Simulation summary

compound; symmetry; measured; method; remark; result
WAu3Ni; C2/c; -; DFT-PBEsol; -; formation energy from the elements 0.3 eV per atom
Cu2CdSnS4; Pmm2; Cu2CdSnS4 (stannite, I-42m): band gap 1.24 eV (300 K, direct, average or recommended value); DFT-HSE06; -; calculated energy band gap 0.5 eV
MnCo2Pt4Ni; P2/m; -; PET-OMat-S (machine-learned potential); without LO-TO splitting; highest optical phonon frequency at Γ 264 1/cm
C18H8N4O2; P21/c; volume 10.16 Å³/atom (296 K, diffraction); r2SCAN+D3(BJ); -; volume 10 Å³/atom